First-principles data

compound; space group; case; functional; remark; result; experimental value
Al2GaP3; C2221, #20; -; r2SCAN meta-GGA; -; "a 5.464 Å; length of lattice vector b 16.40 Å; lattice parameter c 5.465 Å; calculated density 2.938 g cm⁻³; avg. NN distance r_NN 2.366 Å"; -
Al6N2PAs3; P3m1, #156; -; GGA-PBEsol; -; "elastic constant C44 35.06 GPa; Poisson's ratio from the Hill-averaged bulk and shear moduli 0.335; Vickers hardness (empirical model) 5.068 GPa; speed of sound (longitudinal, polycrystalline) 6.273 km/s; transverse sound velocity v_t of the polycrystalline aggregate 3.124 km/s; θ_D from elastic constants 398.7 K"; -
PtTl2Br5F; I4mm, #107; -; GGA-PBEsol; -; "elastic constant C33 22.92 GPa; elastic constant C44 10.76 GPa; Poisson's ratio from the Hill-averaged bulk and shear moduli 0.303; speed of sound (longitudinal, polycrystalline) 2.068 km/s; transverse sound velocity v_t of the polycrystalline aggregate 1.099 km/s; θ_D from elastic constants 120.7 K"; -
Cr7Mo; I4/mmm, #139; (001) plane strained biaxially by +2%; MACE-MPA-0 (machine-learned potential); -; "ΔE vs. the undeformed cell 15.89 meV/atom; mean in-plane stress (negative in compression) 9.923 GPa"; -
ZnAgPt2; Pmmm, #47; -; DFT-LDA; -; "electronic density of states near the Fermi level (within about 0.2 eV) 0.339 states/eV per atom; average Fermi velocity 8.002 10⁵ m/s"; -
sodium acid fluoride; R-3m, #166; -; r2SCAN meta-GGA; -; atomic volume 12 Å³/atom; volume 11.98 Å³/atom (diffraction)
GaNiIrMg; I-4m2, #119; -; AM05; -; electronic density of states near the Fermi level (within about 0.4 eV) 0.394 states/eV per atom; -
FrAgCu2Te2; C2/m; -; r²SCAN+D3(BJ)-ATM; -; electron effective mass m* 0.36 m_0; -
ordered Sr2Sb0.75As0.25; Amm2, #38; -; MACE-MPA-0 (machine-learned potential); -; formation energy from the elements -0.8 eV atom⁻¹; -
Mg2Na2PAs; P4mm, #99; -; r2SCAN meta-GGA; -; electron effective mass m* 0.21 m_0; -
AlRu7; Fm-3m, #225; -; SCAN; doubtful; electronic density of states near the Fermi level (within about 0.2 eV) 1.107 states/eV per atom; -
Ga3B2As5; I-4m2, #119; -; GGA-PBEsol; -; "wavenumber of the lowest-lying optical phonon at the Brillouin zone centre (negative if imaginary) 58.57 cm⁻¹; direction-averaged lattice contribution to the thermal conductivity at 300 K 22.45 W/(m·K); lattice contribution to the thermal conductivity normal to the c axis at 300 K 26.58 W/(m·K); average κ_L at 300 K (isotopically pure) 23.24 W/(m·K)"; -
FeSeS; Pmn21, #31; -; r2SCAN meta-GGA; -; "wavenumber of the lowest-lying optical phonon at the Brillouin zone centre (negative if imaginary) 165.1 cm⁻¹; direction-averaged lattice contribution to the thermal conductivity at 300 K 25.17 W/(m·K); average κ_L at 300 K (isotopically pure) 27.92 W/(m·K)"; -
Hf2ZrS6; Cm; -; r²SCAN+D3(BJ)-ATM+SOC; -; atomic volume 22 Å³/atom; -
InGaAs2; I-42d; -; r²SCAN+SOC; -; atomic volume 25 Å³/atom; -
CsNaCdS2; I-4m2; -; r2SCAN meta-GGA; -; electron effective mass m* 0.28 m_0; -
Zr3HfSe6Te2; P3m1, #156; (0001) plane strained biaxially by -0.75%; DFT-LDA; -; electronic density of states near the Fermi level (within about 0.4 eV) 0.241 states/eV per atom; -
GaAlP2; R3m; -; PET-OMAD-S (machine-learned potential); -; "elastic constant C44 32.61 GPa; Poisson's ratio from the Hill-averaged bulk and shear moduli 0.276; Vickers hardness (empirical model) 5.924 GPa; speed of sound (longitudinal, polycrystalline) 6.276 km/s; transverse sound velocity v_t of the polycrystalline aggregate 3.493 km/s; θ_D from elastic constants 423.2 K"; -
TiGeO4; P21/c, #14; -; HSE06 hybrid DFT; doubtful: it includes the strain energy of another functional's geometry; formation energy from the elements -2.5 eV atom⁻¹; -
K2AuBr2Cl2; Cmmm; -; MS-PBEl; -; ΔE_mix vs. P4/mmm K2AuBr4 and P4/mmm K2AuCl4 1.084 meV/atom; -
yttrium orthoniobate; P21/c, #14; -; GGA-PBEsol; -; atomic volume 13 Å³/atom; YNbO4 (C2/c): volume 12.36 Å³/atom (diffraction)
Ti2BaP2; I4/mmm, #139; -; r²SCAN+SOC; -; formation energy from the elements -1.2 eV atom⁻¹; -
ScZrTaO6; P42nm; +1.2% biaxial strain in the (001) plane; HSE06 hybrid DFT; -; strain along the (001) plane normal -0.710 %; -
CaMg3H4As4; P2; -; TM; -; atomic volume 18 Å³/atom; -